monoclinic Na₂ScBiSe₂S₂ (P2/m, monoclinic), under biaxial strain of +1.5% in the (001) plane, other dimensions fixed
functional: LC-ωPBE
computed minimum direct band gap: 6.991 eV
optical transition energy (median): 10.03 eV

Nb2O5 (C2/m), +4.5% shear strain between [001] and [010]
functional: r2SCAN meta-GGA
computed minimum direct band gap: 3.094 eV
observed: unstrained Nb2O5 (orthorhombic, Pbam): band gap = 3.5 eV

rhombohedral mercury(II) sulfide (R3m, rhombohedral), in the CdS lattice
functional: PBE0
computed minimum direct band gap: 1.023 eV
observed: unstrained HgS (α (cinnabar, hexagonal), P3121): band gap = 2.0 eV

AgScSeS (R3m)
functional: DFT (PBEsol)
computed minimum direct band gap: 1.376 eV

monoclinic Ge₂H₄O₂SSe (Pc, monoclinic), external pressure of 3 GPa
functional: RS-DDH
computed minimum direct band gap: 4.401 eV

double perovskite strontium yttrium tantalate, external pressure of 4 GPa
functional: HSE06 hybrid DFT
computed minimum direct band gap: 5.553 eV
observed: Sr2YTaO6 (P21/c) at ambient pressure: band gap = 4.7 eV (powder, diffuse reflectance)

ScGeBiTe₄, nanosheet, under an in-plane biaxial strain of +1%
functional: HSEsol
computed minimum direct band gap: 1.205 eV
directional harmonic mean hole mass ⟨1/m_h*⟩⁻¹: 0.463 m₀

rhombohedral H₆SeSBr₂ (R3m, rhombohedral), biaxial ε_∥ = -1%, (0001) plane
functional: HSE06+D3
computed minimum direct band gap: 5.604 eV
directional harmonic mean hole mass ⟨1/m_h*⟩⁻¹: 0.786 m₀

Y2S2Te (P-3m1)
functional: DFT-LDA
computed minimum direct band gap: 1.754 eV

trigonal TeP₂O₆F₂ (P3̄, trigonal)
functional: optPBE-vdW
computed minimum direct band gap: 3.756 eV

SnInBiTe4, sheet
functional: HSE06 hybrid DFT
computed minimum direct band gap: 1.053 eV

cubic Pb₂NbIrO₆ (Fm3̄m, cubic)
functional: LDA (VWN)
computed minimum direct band gap: 0.533 eV

cubic ordered Sr₀.₂₅Ca₀.₇₅Po (Pm3̄m, cubic), under biaxial strain of +1.5% in the (110) plane, other dimensions fixed
functional: HSEsol
computed minimum direct band gap: 2.074 eV
optical transition energy (median): 4.936 eV

rhombohedral RbIF₆ (R3̄m, rhombohedral)
functional: DFT (PBEsol)
computed minimum direct band gap: 4.058 eV

Sb2S3 (R-3c)
functional: HSE06 hybrid DFT
computed minimum direct band gap: 1.704 eV
optical transition energy (median): 4.297 eV
observed: Sb2S3 (Pnma): smallest direct gap = 1.72 eV (single crystal, optical absorption)

orthorhombic indium(II) sulfide (Pnnm, orthorhombic), uniaxial strain ∥ [100]: +1.5%
functional: WC
computed minimum direct band gap: 1.768 eV
observed: unstrained InS (Pnnm): smallest direct gap = 2.45 eV (single crystal, 290 K, electroreflectance)